Compound	Space group	System	lab value	Theory	Remark	Result
ZnSO4	F-43m	-	-	DFT-PBEsol	-	calculated smallest valence-to-conduction band gap at the same k-point 4.522 eV
GaS	-	2D form	-	HSEsol	-	calculated energy gap 3.23 eV
PbRuO3	#221	at 2.5 gigapascals	-	DFT-PBE	-	volume per atom 12.5 Å^3/atom
InN	#187	-	InN (P63mc): formation enthalpy -17 kJ/mol	DFT-PBEsol	-	enthalpy of formation 0.53 eV atom⁻¹
ordered Sn0.5Ge0.25Si0.25O2	#35	-	-	SevenNet-l3i5 (machine-learned potential)	-	enthalpy of formation -1.80 eV atom⁻¹
ordered ZnS0.5Se0.5	#115	(001) in-plane biaxial strain of +1.5%	-	CHGNet 0.3.0+D3(BJ) (machine-learned potential)	-	lowest zone-centre optic mode frequency (negative when imaginary) 90.04 1/cm
InS	#58	(100) in-plane biaxial strain of +3.6%	-	DFT-PBE	-	maximum distance from S to its first-shell neighbors 2.611 Å; ε⊥ (normal to the (100) plane) -7.221 %
Pd5GaAs	P4/mmm	+0.5% uniaxial strain along [110]	unstrained Pd5GaAs (tetragonal, P4/mmm): a = 3.949, c = 6.876 Å	DFT-PBEsol	-	unit cell dimension a 3.941 Å; unit-cell parameter c 6.822 Å; theoretical density 10.61 g/cm3; mean nearest-neighbour (NN) spacing 2.555 Å; shortest center-to-vertex distance in the Ga coordination polyhedron 2.738 Å; maximum distance from Ga to its first-shell neighbors 2.795 Å
ordered Hf0.5Zr0.5C	#166	(0001) in-plane biaxial strain of -1.2%	-	DFT-PBE	-	N(E) within ~0.2 eV of EF 0.143 states/eV per atom
Sb2SeTe2	-	2D form	-	DFT-HSE06	-	CBM depth below vacuum 4.34 eV
ordered In0.5Al0.25Ga0.25P0.75As0.25	#8	-	-	DFT-PBEsol	-	calculated energy gap 0.83 eV
C	#227	-	volume 5.67 Å³/atom (303 K, diffraction)	PBE+D3	-	volume per atom 5.7 Å^3/atom
Mn3AuZn2	Cmmm	+0.8% uniaxial strain along [001]	-	MACE-MPA-0 (machine-learned potential)	-	volume per atom 14.7 Å^3/atom
Hf3Zr2TiN6	#12	+3.6% uniaxial strain parallel to [001]	-	PET-OMAD-S (machine-learned potential)	-	E(ε) − E(0) 13.85 meV/atom; uniaxial tensile stress (negative in compression) 10.77 GPa
Pt4Bi7Sb	#146	-	-	MACE-MPA-0 (machine-learned potential)	-	volume per atom 26.2 Å^3/atom
WMoSe3Te	P3m1	-2.25% uniaxial strain along [1-100]	-	PBE+D3(BJ)	-	calculated energy gap 0.66 eV
ZnCdHg2S2Te2	P3m1	-1% biaxial strain in the (0001) plane	-	Stillinger-Weber (force field)	-	E(ε) − E(0) 1.610 meV/atom; average in-plane stress (σxx + σyy)/2 (tensile > 0) -0.942 GPa
PtCu	C2/m	C2/m order	PtCu (hongshiite, R-3m): density 15.63 g/cm³	DFT-PBEsol	-	theoretical density 16.04 g/cm3; mean nearest-neighbour (NN) spacing 2.655 Å; unit cell dimension a 4.608 Å; lattice parameter b 8.009 Å; unit-cell parameter c 4.625 Å; lattice angle β of the conventional cell 109.8 deg
AgCuAu	#107	at 16 gigapascals	-	DFT-PBEsol	-	calculated energy gap 0.00 eV
HfTiSe4	-	sheet	-	DFT-r2SCAN	-	unit cell dimension a 3.677 Å; lattice parameter b 6.367 Å; mean nearest-neighbour (NN) spacing 2.594 Å; vertical height h between the lowest and highest atoms 3.105 Å
TiSSe	#164	-	-	PBE+D3(BJ)	-	N(E) within ~0.2 eV of EF 0.276 states/eV per atom
WNbCrN3	#44	-	-	optB88-vdW	-	N(E) within ~0.2 eV of EF 0.403 states/eV per atom; spin polarization near the Fermi level 26.37 %; largest on-site spin moment 2.595 μ_B
YTaO4	#115	-	YTaO4 (P2/c): volume 12.21 Å³/atom (diffraction)	DFT-r2SCAN	-	volume per atom 11.4 Å^3/atom
In3GaTeSe3	P3m1	at 0.5 GPa	-	PBE+D3(BJ)	-	unit cell dimension a 4.018 Å; unit-cell parameter c 16.62 Å; theoretical density 5.564 g/cm3; mean nearest-neighbour (NN) spacing 2.643 Å; shortest center-to-vertex distance in the Te coordination polyhedron 2.793 Å; maximum distance from Te to its first-shell neighbors 2.793 Å
NiCu7	#225	(001) in-plane biaxial strain of +2%	-	PET-OMat-S (machine-learned potential)	-	E(ε) − E(0) 3.379 meV/atom; average in-plane stress (σxx + σyy)/2 (tensile > 0) 2.159 GPa
Sn5C3Ge2	#156	-	-	DFT-PBEsol	-	N(E) within ~0.2 eV of EF 0.242 states/eV per atom
Cu3NbSe2S2	#35	-	-	rSCAN	-	hole eff. mass (directional harmonic avg.) 0.675 m_e
CdNiTiTe4	-	sheet, +0.5% biaxial strain in its plane	-	PET-OMat-S (machine-learned potential)	-	E(ε) − E(0) 0.248 meV/atom; mean in-plane 2D stress (positive = tensile) 0.439 N/m
NbSe2	-	2D form	-	DFT-PBE	-	work function φ 5.53 eV
Ru3O4	#227	-	-	DFT-PBE	doubtful	theoretical density 7.514 g/cm3; mean nearest-neighbour (NN) spacing 2.043 Å; unit cell dimension a 8.659 Å; mean first-shell distance at the Ru site 2.067 Å
ordered Hf0.5Ti0.5SeTe	#156	(0001) in-plane biaxial strain of -1%	-	DFT-r2SCAN	-	N(E) within ~0.2 eV of EF 0.238 states/eV per atom
ordered Ta0.5Nb0.5P	#7	Pc configuration, 75% heteroatomic pairs	-	DFT (LDA)	doubtful: it includes the strain energy of another functional's geometry	energy per atom referenced to the C2 atomic arrangement -0.071 meV/atom